compound & symmetry & case & method & remark & V/N [Å³ per atom] & measured \\
\hline
Mg2Cd3SSe4 & Imm2 & - & GGA-PBEsol & - & 26.6 & - \\
CsKS & No. 216 & - & r²SCAN & - & 40.3 & - \\
Mg3S2Se & No. 160 & - & DFT-LDA & - & 23.1 & - \\
MgCd2S3 & No. 71 & - & r²SCAN & - & 19.5 & - \\
ordered Mg0.5Zn0.5Se0.25Te0.75 & No. 8 & - & PET-MAD-S 1.6 (machine-learned potential) & - & 29.3 & - \\
YNi2Si2 & No. 139 & - & LDA+U & - & 14.2 & volume = 14.97 Å³/atom (diffraction) \\
Na2CuAs & No. 63 & +2% uniaxial strain along [001] & r²SCANh & - & 20.9 & - \\
Ag5Pb & No. 155 & - & SevenNet-0 (machine-learned potential) & - & 19.8 & - \\
RuWO5 & No. 107 & - & HSE & doubtful & 16.8 & - \\
PdAs2 & No. 15 & - & r²SCAN & - & 19.9 & PdAs2 (Pa-3): volume = 17.81 Å³/atom (diffraction) \\
HfZr2Cu & P4/mmm & +0.8% biaxial strain in the (001) plane & rMS-RPBEl & - & 20.1 & - \\
ScCo2Sn & No. 225 & +3% biaxial strain in the (001) plane & MS1 & doubtful & 15.6 & unstrained ScCo2Sn (Fm-3m): volume = 14.81 Å³/atom (diffraction) \\
SrCuZnGa & No. 160 & - & PET-OMat-S (machine-learned potential) & - & 22.4 & - \\
BaRuIn3 & No. 221 & - & SevenNet-0 (machine-learned potential) & - & 29.0 & - \\
SiN2 & No. 205 & +2.4% biaxial strain in the (001) plane & GFN1-xTB (tight binding) & - & 8.0 & - \\
SrMgAu2Ga2 & No. 164 & - & HSE & - & 21.7 & - \\
TaPt6Al & No. 123 & - & TM & - & 15.0 & - \\
InGe & No. 123 & - & AM05 & - & 22.1 & - \\
Ti2AlC & R-3m & - & HISS & - & 13.6 & - \\
TiSiC2 & No. 156 & - & PET-OMAD-S (machine-learned potential) & - & 11.6 & - \\
TaNb3AsBi3 & No. 25 & - & GGA-PBEsol & - & 21.1 & - \\
ordered Hf0.75Ti0.25Se2 & No. 12 & - & GGA-PBEsol & - & 23.4 & - \\
AgGaSe2O8 & No. 12 & - & r²SCAN & - & 13.3 & - \\
BaCa3SbTe2Cl & No. 71 & - & r²SCAN & - & 34.6 & - \\